Computed values

compound & space group & case & experiment & method & intrinsic resistivity at 300 K [uOhm cm] \\
\hline
fcc Ir & Fm-3m & +5.4% shear strain between [001] and [110] & unstrained Ir (Fm-3m): resistivity = 4.7 μΩ cm (polycrystal, 273 K, handbook value) & PBEsol & 5 \\
Al$_3$Cu & P4/mmm & - & - & r2SCAN & 4 \\
bcc potassium metal & - & at 1 GPa & K (bcc, Im-3m) at ambient pressure: resistivity = 7 μΩ cm & r2SCAN & 2 \\
CuAl2-type In$_2$Ag & - & +1% biaxial strain in the (001) plane & - & PBEsol & 11 \\
RuO$_2$ (ruthenium(IV) oxide) & P4$_2$/mnm & - & resistivity = 40 μΩ cm (298 K) & r2SCAN & 33 \\
WC-type molybdenum monocarbide & - & - & MoC (phase not stated): resistivity = 49 μΩ cm (293 K) & r2SCAN & 8 \\
B11 ZrAg & P4/nmm & +1.2% uniaxial strain along [110] & - & PBEsol & 15 \\
NiSi$_2$ (nickel disilicide) & Fm-3m & at 4 GPa & NiSi2 (Fm-3m) at ambient pressure: resistivity = 50 μΩ cm (approximate) & r2SCAN & 11 \\
nickeline (NiAs) & P63/mmc & -1.5% uniaxial strain along [0001] & unstrained NiAs (P63/mmc): resistivity = 34 μΩ cm (powder, 300 K, four-lead) & PBEsol & 17 \\
AlCo$_2$Mo & P4/mmm & on the lattice of NbCo2Al & - & PBEsol & 15 \\
CuPt$_2$ & P-3m1 & on the lattice of Al2Cu & - & r2SCAN & 9 \\
AlB2-type ScB2 & P6/mmm & at 1.5 GPa & ScB2 (P6/mmm) at ambient pressure: resistivity = 55 μΩ cm & PBEsol & 8 \\
α-nickel monosulfide & P6$_3$/mmc & -2.4% uniaxial strain along [1-100], other dimensions held & - & PBEsol & 38 \\
B1 zirconium monocarbide & - & -1.5% uniaxial strain along [110] & unstrained ZrC (Fm-3m): resistivity = 42 μΩ cm (298 K) & PBEsol & 16 \\
B2 RuAl & Pm-3m & at 5 GPa & RuAl (Pm-3m) at ambient pressure: resistivity = 14.3 μΩ cm (polycrystal, 300 K, van der Pauw) & PBEsol & 6 \\
Al$_3$Pt$_2$ & P-3m1 & - & - & PBEsol & 6 \\
AgAl$_3$ & P4/mmm & on the lattice of Ru3Ag & - & PBEsol & 3 \\
fcc niobium dihydride & - & -1.2% uniaxial strain along [001] & - & r2SCAN & 13 \\
MoHfCO & P3m1 & on the lattice of HfMoCN & - & r2SCAN & 83 \\
TaZrHf$_2$N$_4$ & I-4m2 & - & - & PBEsol & 23 \\
NiAs-type vanadium phosphide & - & - & - & r2SCAN & 29 \\
anti-CdI2-type tantalum hemicarbide & - & +3% uniaxial strain along [0001] & unstrained Ta2C (P-3m1): resistivity = 49 μΩ cm (293 K) & PBEsol & 16 \\
Co$_6$WTi & P-6m2 & - & - & PBEsol & 13 \\
Ga$_3$Ta & I4/mmm & - & - & PBEsol & 28 \\